BiSb3Se6 (P21/m)
functional: r2SCAN and r2SCAN+rVV10
total (electronic + ionic) dielectric constant: 79

Bi2S3 (bismuth trisulfide) (C2/m)
functional: r2SCAN and r2SCAN+rVV10
total (electronic + ionic) dielectric constant: 48
observed: Bi2S3 (Pnma): static permittivity = 100 (single crystal)

scheelite-type CaMoO4 (I41/a)
functional: r2SCAN
total (electronic + ionic) dielectric constant: 11
observed: static permittivity = 10.79 (scheelite, tetragonal, ceramic, microwave dielectric measurement)

antifluorite Rb2S (Fm-3m)
functional: r2SCAN and r2SCAN+rVV10
total (electronic + ionic) dielectric constant: 6

Ni(NO3)2 (nickel dinitrate) (Pa-3)
functional: r2SCAN+U and HSE06
total (electronic + ionic) dielectric constant: 5

NaYSe2 (R-3m)
functional: r2SCAN and r2SCAN+rVV10
total (electronic + ionic) dielectric constant: 12

ordered Zr0.5Ti0.5S3 (Pm)
functional: r2SCAN and r2SCAN+rVV10
total (electronic + ionic) dielectric constant: 12

Zn(BF4)2 (zinc fluoborate) (C2/m)
functional: r2SCAN and r2SCAN+rVV10
total (electronic + ionic) dielectric constant: 6

Ca2Zr3O8 (C2/m)
functional: r2SCAN
total (electronic + ionic) dielectric constant: 16

Cu2ZnGeSe2S2 (Fmm2)
functional: r2SCAN
total (electronic + ionic) dielectric constant: 12

Ga5P3Se3 (Pmm2)
functional: r2SCAN
total (electronic + ionic) dielectric constant: 11

Sr3Sn2O7 (I4/mmm)
functional: r2SCAN
total (electronic + ionic) dielectric constant: 25

YNb3S6 (P63/mcm)
functional: r2SCAN
total (electronic + ionic) dielectric constant: 15

KCe(SO4)2·H2O (P2_1/c)
functional: r2SCAN+U and HSE06
total (electronic + ionic) dielectric constant: 8

NaBaBi (P-62m)
functional: r2SCAN and r2SCAN+rVV10
total (electronic + ionic) dielectric constant: 17

NaSr4B3N6 (Im-3m)
functional: r2SCAN
total (electronic + ionic) dielectric constant: 12

Sr2B5O9(OH)·H2O (P1)
functional: r2SCAN
total (electronic + ionic) dielectric constant: 8

CsHSO4 (P21/c)
functional: r2SCAN
total (electronic + ionic) dielectric constant: 6

CaRuO4 (Pbcn)
functional: r2SCAN and HSE06
total (electronic + ionic) dielectric constant: 31

Ho(TeO3)Cl (Pnma)
functional: r2SCAN
total (electronic + ionic) dielectric constant: 10

CsGdCdSe3 (Cmcm)
functional: r2SCAN+rVV10 and HSE06
total (electronic + ionic) dielectric constant: 11

CsNdNb2O7 (Pmc2_1)
functional: r2SCAN
total (electronic + ionic) dielectric constant: 23
observed: static permittivity = 55 (n=2 Dion-Jacobson layered perovskite, polar orthorhombic P21am, ceramic, 300 K, impedance spectroscopy)

ThOSe (thorium oxide selenide) (P4/nmm)
functional: r2SCAN
total (electronic + ionic) dielectric constant: 25

BiAlTeCl4 (I-4)
functional: r2SCAN and r2SCAN+rVV10
total (electronic + ionic) dielectric constant: 9